zinc-blende aluminium arsenide (F-43m, cubic), ε_biax = -4.5% in the (001) plane; PBEsol; volume per atom 21.9 Å³/atom [experimental value: unstrained AlAs (F-43m): volume = 22.67 Å³/atom (diffraction)]
La2NiS4 (I4/mmm), -1% uniaxial strain along [001]; PBE; mean density of states in a window of roughly ±0.2 eV centred on EF 0.716 states/eV per atom; spin polarization near the Fermi level -51.39 %; maximum local spin moment 0.712 Bohr magnetons; E_strained − E_unstrained 0.568 meV per atom; σ (uniaxial, tension positive) -0.883 GPa
RbCd4As3 (R-3m), +2% biaxial strain in the (0001) plane; PBE; E_strained − E_unstrained 5.097 meV per atom; mean in-plane normal stress in the tension-positive convention 1.534 GPa
PtNiSi2 (Pmn21, orthorhombic), uniaxial strain ∥ [100]: +2.4%, transverse dimensions constant; PBEsol; mean distance to the closest neighbouring atom 2.362 angstrom; min. Si–1NN distance 2.352 angstrom; longest Si bond length in the first coordination shell 2.785 angstrom
Hf3Al3C5 (P63/mmc, hexagonal), ε_biax = -0.5% in the (0001) plane; PBE; volume per atom 11.9 Å³/atom
rock-salt TaC (Fm-3m); PBE; volume per atom 11.2 Å³/atom [experimental value: volume = 11.04 Å³/atom (diffraction)]
WVS2Se2 (P3m1), +1.2% biaxial strain in the (0001) plane; LDA; calculated band gap 0.00 eV
ScGe2SbS5 (P3m1, trigonal); r²SCAN; harmonic mean of the directional hole effective masses 0.854 m_e
GeSi9 (Cm, monoclinic); PET-OMat-S (machine-learned potential); Debye temperature ΘD from the average sound velocity 569.0 K
HfNb2N3 (I4/mmm); PBE; ρ 10.06 g/cc; mean distance to the closest neighbouring atom 2.188 angstrom; length of lattice vector a 3.149 angstrom; unit-cell parameter c 13.53 angstrom; average distance from the Hf site to its 6 nearest neighbors 2.210 angstrom
MgZnTi2O6 (R3), +1% biaxial strain in the (0001) plane, other dimensions held; PBE (remark: doubtful); harmonic mean of the directional hole effective masses 2.009 m_e
Mg3Zn5O8 (P3m1, trigonal), applied [11-20]–[0001] shear of +4.5%; PBEsol; electron effective mass m* 0.23 m_e
LiAuAgAl (F-43m, cubic); PBE+D3(BJ); volume per atom 15.5 Å³/atom
Ho8CoIn3 (P63mc, hexagonal); PBE; volume per atom 26.8 Å³/atom
Sn3Si5Ge8 (Cm, monoclinic), ordered, space group Cm, 50% unlike pairs; HSE06; calculated band gap 0.63 eV
Ni2P (Fm-3m); PBEsol; mean density of states in a window of roughly ±0.2 eV centred on EF 0.790 states/eV per atom; Fermi-surface average of vF 4.648 10⁵ m/s; polarization-averaged intraband plasma energy 6.763 eV; product of resistivity and electron mean free path, averaged over directions 5.745 10⁻¹⁶ Ω m²
AuGaS2 (P3m1, trigonal); MACE-MPA-0 (machine-learned potential); formation energy per atom -0.24 eV per atom
Ag10Cu2Sn3Sb (Pm, monoclinic), uniaxial strain ∥ [010]: +1.6%, transverse dimensions constant; r²SCAN; mean distance to the closest neighbouring atom 2.877 angstrom; min. Sn–1NN distance 2.829 angstrom; longest Sn bond length in the first coordination shell 3.084 angstrom
rock-salt niobium(IV) carbide (Fm-3m, cubic); r²SCAN; K0 313 GPa [experimental value: bulk modulus = 296 GPa]
VSnS4, sheet, -1% uniaxial strain in its plane, at right angles to a shortest lattice vector; PET-OMat-S (machine-learned potential); E_strained − E_unstrained 0.758 meV per atom; uniaxial stress (tension positive) -0.687 N/m
monoclinic indium digermanate, -2.4% uniaxial deformation along [001]; PBE+D3; calculated band gap 2.00 eV [experimental value: unstrained In2Ge2O7 (C2/m): band gap = 4.43 eV]
Sc2InGaSe6 (R3, rhombohedral); MACE-MPA-0 (machine-learned potential); Hill-averaged shear modulus GH 17.91 GPa; aggregate Young's modulus Y (VRH) 48.66 GPa; C11 89.17 GPa; C12 51.41 GPa; C13 40.21 GPa; C33 77.14 GPa
ZrWHfC3 (P3m1, trigonal); PBE; mean density of states in a window of roughly ±0.2 eV centred on EF 0.253 states/eV per atom
lutetium disilicate (C2/m, monoclinic); PET-OMAD-S (machine-learned potential); volume per atom 12.7 Å³/atom [experimental value: volume = 12.51 Å³/atom (293 K, diffraction)]